Simulation summary

Mg₄Hf₁₁N₁₆ (I4/mmm) | r²SCAN | plasma energy (minimum over polarisation directions): 4.31 eV | second-highest principal plasma energy divided by the highest: 1 | solar absorptance of a flat surface: 52 % | luminous transmittance in daylight (200 nm film): 17 % | plasmonic FOM (−Re ε/Im ε) at 555 nm: 0.00 | 555 nm reflectivity: 11 %
Y₃InB (Pm3̄m), no spin | r²SCAN | cell volume per atom: 25.8 Å³/atom
ZrSeS₂ (P2₁/m) | TASK | calculated E_gap: 1.34 eV
CaGe₂S₂ (P3̄m1) | G0W0@HSE06 with spin-orbit coupling | signed inversion gap at the G0W0 level (negative when bands are inverted): 0.58 eV | energy margin of the topological classification (G0W0): 0.58 eV
AlB2-type HfB2 (P6/mmm) | r²SCAN | cell volume per atom: 9.9 Å³/atom; vs lab value: volume = 9.90 Å³/atom (diffraction)
Tl2CaS2 (R-3m) | r2SCAN+rVV10 | enthalpy of formation: -1.23 eV per atom
Cs₂SnGeTe₄ (P2₁/c) | HSE06 | calculated E_gap: 1.63 eV
Mg₃Al₃N₅ (R3m) | HSE06 | net magnetization: 0.00 Bohr magnetons per atom
Y₂Zn₁₆In (R3m) | r²SCAN | enthalpy of formation: -0.27 eV per atom
LuHfN₂ (R3̄m) | r²SCAN | crystal density: 12.85 g/cc | energy relative to the most stable decomposition products: -9 meV/atom | cohesive energy: 7.10 eV per atom | Fermi-level density of states: 0.21 per eV per atom
Cu₃₇Ga₉Si₆ (R3m) | r²SCAN | cell volume per atom: 12.2 Å³/atom
Sc₅Ga₂Al₁₃ (P4/m) | r²SCAN | net magnetization: 0.00 Bohr magnetons per atom